Calculated properties

Task: estimate the HISS result for ZrInGa2 [I-4m2].
Answer: V/N 18.7 A^3/atom

Task: estimate the PBE0 result for Bi$_{2}$O$_{2}$Se [No. 139] (at p = 2.5 GPa).
Answer: theoretical direct band gap 2.943 eV

Task: estimate the DFT (r2SCAN) result for GaAl$_{3}$As$_{3}$Bi [No. 25] (remark: doubtful).
Answer: direction-averaged hole mass m$_{h}$ (harmonic mean) 0.166 m_0

Q: What does Stillinger-Weber (force field) give for Hg$_{4}$ZnSe$_{2}$Te$_{3}$ [No. 44] (strained +4.5% in shear between [001] and [010])?
A: The strain-induced change in total energy is 4.106 meV/atom and the τ$_{shear}$ is 0.972 GPa.

Task: estimate the DFT-PBEsol result for AgZn$_{2}$Ga [No. 160] (strained +2.25% in shear between [1-100] and [11-20]) (remark: without LO-TO splitting).
Answer: highest phonon wavenumber at q = 0 (without LO–TO splitting) 209 cm-1

Q: What does DFT (r2SCAN) give for PbF$_{4}$ [No. 43] (same cell size and shape as ZrF$_{4}$)?
A: The low-frequency dielectric constant is 15.5.

Task: estimate the PET-OMAD-S (machine-learned potential) result for alpha-MgSO$_{4}$.
Answer: bulk modulus 70 GPa
Experiment gives MgSO4 (Cmcm) a bulk modulus of 64.11 GPa (neutron powder diffraction to 6.4 GPa at room temperature).

Task: estimate the DFT (r2SCAN) result for NaGaH2 [Cmcm].
Answer: V/N 14.3 A^3/atom